DFT results

r²SCAN-D4//ωB97X-D3(BJ) run on gas-phase ligand-exchange reaction BBr3 + Al(CH3)3 → BBr2CH3 + Al(CH3)2Br (remark: not checked against measurements) finished: enthalpy of reaction at 298 K = -124.2 kJ mol⁻¹
transition-state theory on r²SCAN+rVV10 run on amorphous Si3N4 surface with 4.3 NH2 nm⁻² and 4.3 NH nm⁻², 1,3-dimethylimidazol-2-ylidene adsorbed, in-plane cell area 1.16 nm² (remark: not checked against measurements; one patch of a glass that a learned potential made; the slab has a lower form) finished: Arrhenius activation energy of molecular desorption at 250 °C = 0.84 eV, log₁₀ of the Arrhenius prefactor for desorption of the intact molecule, in s⁻¹, at 250 °C = 16.3, log10 k_des (k_des in s⁻¹) for desorption of the intact molecule at 150 °C = 6.3, log10 k_des (k_des in s⁻¹) for desorption of the intact molecule at 250 °C = 8.3, log10 k_des (k_des in s⁻¹) for desorption of the intact molecule at 350 °C = 9.5, log10 k_des (k_des in s⁻¹) for desorption of the intact molecule at 450 °C = 10.4
r2SCAN run on InGaZnO4 in a low-density amorphous state at 4.75 g/cm³, O atom (bonded to 1 In and 2 Zn; 3.53 Å from the defect) at an O vacancy (charge +2; the missing O was bonded to 1 In, 1 Ga and 1 Zn; nearest metals In at 2.3 Å, Zn at 2.4 Å, Ga at 2.7 Å, Zn at 2.9 Å and Zn at 3.5 Å) (remark: such values missed their lab check; a learned potential made the glass; includes a lasting rearrangement of the glass) finished: ¹⁷O NMR quadrupolar coupling parameter C_Q = 4.09 MHz, quadrupolar asymmetry parameter ηQ = 0.68
scalar-relativistic r²SCAN run on isolated neutral N–Cd atom pair, lowest electronic state identified finished: energy of the next electron configuration found above the lowest at 1.1 Å separation = 0.70 eV, energy of the next electron configuration found above the lowest at 1.2 Å separation = 0.78 eV, energy of the next electron configuration found above the lowest at 1.3 Å separation = 0.99 eV, energy of the next electron configuration found above the lowest at 1.6 Å separation = 0.59 eV, energy of the next electron configuration found above the lowest at 1.8 Å separation = 0.15 eV, energy of the next electron configuration found above the lowest at 2 Å separation = 0.70 eV
HSE06 run on wurtzite ZnO [P63mc], Rh on Zn's site, net spin 2 μB at charge +1 and 3 μB at charge 0 (remark: a lower electronic state was found; from an extrapolated curve; such values missed their lab check) finished: reorganization energy in charge state 0, from the optimized geometry of charge state +1 = 2.16 eV
scalar-relativistic CCSD(T) run on an isolated pair of neutral Ne and V atoms, lowest electronic state found, relative to the separate atoms (remark: not checked against measurements) finished: interatomic potential at 0.4 Å = 1002.1 eV, interatomic potential at 0.45 Å = 713.4 eV, interatomic potential at 0.5 Å = 511.9 eV, interatomic potential at 0.6 Å = 278.6 eV, interatomic potential at 0.7 Å = 164.6 eV, interatomic potential at 0.8 Å = 104.3 eV
r²SCAN+rVV10//rev-vdW-DF2 run on MoI4 [Cmc21, no. 36] (remark: not checked against measurements; open d shells are described poorly without a U) finished: ΔHf(298 K) from Mo(s) and I2(g, 1 bar), harmonic approximation = -0.549 eV/atom
r²SCAN + a Boltzmann size-effect model run on Heusler MgNi2In [Fm-3m, no. 225], (110) single crystal, transport along [1-10], fully diffuse surface scattering (p = 0) (remark: not checked against measurements; its bulk resistivity comes from a calculation that missed its lab check) finished: 295 K resistivity of a square nanowire, 5 nm × 5 nm cross-section = 24.0 μΩ cm, 295 K resistivity of a square nanowire, 10 nm × 10 nm cross-section = 15.3 μΩ cm, 295 K resistivity of a square nanowire, 20 nm × 20 nm cross-section = 10.8 μΩ cm
HSE06-D3(BJ)//r²SCAN+rVV10 run on amorphous SiO2 with 4.1 OH/nm², tetrakis(dimethylamido)zirconium adsorbed on a full inhibitor layer of acetic acid (bound by AcOH + OH* → C2H3O2* + H2O; 3.4 per nm²), in-plane cell area 1.45 nm² (remark: not checked against measurements; one patch of a glass that a learned potential made; the slab has a lower form) finished: molecular E_ads, negative for exothermic adsorption = -1.00 eV
LDA on rescaled PBEsol geometries run on Pt(775) surface [Fm-3m, no. 225], unreconstructed (111) vicinal (remark: not checked against measurements) finished: E_surf = 2.1 J m-2 [experiment: Pt (Fm-3m): mean surface energy = 2.49 J/m² (by extrapolating the liquid's surface tension to 0 K)]
a mean-field microkinetic model on rev-vdW-DF2 (worse than guessing on published processes) run on thermal ALD of Mo on Mo(321) from Mo(CH2CHCH2)Cp(CO)2, then O3, then H2, doses: 10 Pa for 2 s then 100 Pa for 10 s then 100 Pa for 10 s, with 5 s purges (remark: this model missed its lab check; every site acts as a step edge in the model; the precursor already loosens a ligand as it lands; the model has no sink for the precursor's carbon, so any that stays limits growth; no sign that the precursor is stable; saturation is unsure, as dense layers rebuild the surface; rests on which adsorbates are assumed to crowd each other; the precursor may go on decomposing, so the real window may end far lower; the film may be impure; by-products leave only because the model's crowding weakens their binding) finished: high-temperature end of the ALD window for a scan from 50 to 400 °C = 400 °C
r²SCAN with semicore states run on Ga2O3 in the amorphous phase, O atom (bonded to 3 Ga at 1.85 to 2.17 Å), pristine structure from quench run 4 (remark: such values missed their lab check; a learned potential made the glass) finished: ¹⁷O NMR quadrupolar coupling parameter C_Q = 5.68 MHz
RPBE on r²SCAN geometries run on W on Ti's site in amorphous Ti38B25N37, mean over sites (remark: not checked against measurements; a learned potential made the glass; the electronic state varies in some hops; sites were chosen for an easy hop of the host's atom) finished: vacancy exchange barrier with a neighboring Ti vacancy = 1.90 eV, vacancy-hop activation energy relative to Ti self-diffusion (migration barrier difference minus binding energy) = 0.85 eV
ωB97M-V/SMD//B3LYP-D4 with no outer waters run on complex formation step C2H4N4 + [Ru(H2O)6]³⁺ ⇌ [Ru(C2H4N4)(H2O)5]³⁺ + H2O in aqueous medium, ligand, in any protonation state: 3-amino-1,2,4-triazole (remark: this method missed its lab check; the method's mean absolute error on like measurements is 8.1 log units) finished: decadic logarithm of the complexation constant at 25 °C = 11.1, standard molar Gibbs energy of reaction at 25 °C = -63.6 kJ mol⁻¹
HSE06 on r²SCAN+rVV10 geometries run on perovskite (SrTiO3)_4 containing 1 substitutional Zr at Ti positions, (001)-oriented film under +1% biaxial strain, space group P1 (remark: not checked against measurements; for one orientation of the dopants) finished: calculated electronic band gap = 4.1 eV
DD-PBE0 run on one added water molecule (whole or as two hydroxyls) in amorphous In-Ga-Zn oxide (In:Ga:Zn = 10:1:1), at a site beside a void where it rests at charge 0 as two hydroxyls, with O bonded to In at 2.12 Å, In at 2.29 Å, In at 2.30 Å, and O bonded to In at 2.09 Å, In at 2.14 Å (remark: a learned potential made the glass; not checked against measurements, and a related check on crystals missed; one site in one model) finished: E_2OH − E_molecule = -0.31 eV